Computed values

| Crystal | Symmetry | System | Method | Volume [Å3/atom] | expt. |
|---|---|---|---|---|---|
| Al2Zr4CN | P-3m1 | - | SevenNet-l3i5 (machine-learned potential) | 17.1 | - |
| Cd5ZnS5Se | P3m1 | at 1.5 GPa | GGA-PBE | 25.0 | - |
| Ti3YLa2O9 | P4/mmm | - | r²SCAN | 11.9 | - |
| TiO2(B) | C2/m | - | LDA | 11.5 | TiO2 (P42/mnm): volume = 10.41 Å³/atom (diffraction) |
| Zn2MgO3 | Cmc2_1 | biaxially strained by -1.5% in the (001) plane | GGA-PBEsol | 11.7 | - |
| MoWSi4 | Cmmm | biaxially strained by +1.5% in the (100) plane | LDA | 13.4 | - |
| hafnium zirconate (HfZrO4) | P-4m2 | pressurized to 3 GPa | CHGNet 0.3.0 (machine-learned potential) | 11.3 | - |
| Sb4P3I3 | Pm | - | WC | 29.3 | - |
| Na3VO4 | I-42m | - | LDA | 14.0 | - |
| Pd3Cd3Al2 | Pmm2 | - | PET-OMat-S (machine-learned potential) | 17.3 | - |
| wolfram (W) | Fm-3m | - | SevenNet-0 (machine-learned potential) | 16.5 | W (Im-3m): volume = 15.85 Å³/atom (298 K, diffraction) |
| Sn2GeSi | Pmm2 | biaxially strained by +3% in the (001) plane | GFN1-xTB (tight binding) | 28.1 | - |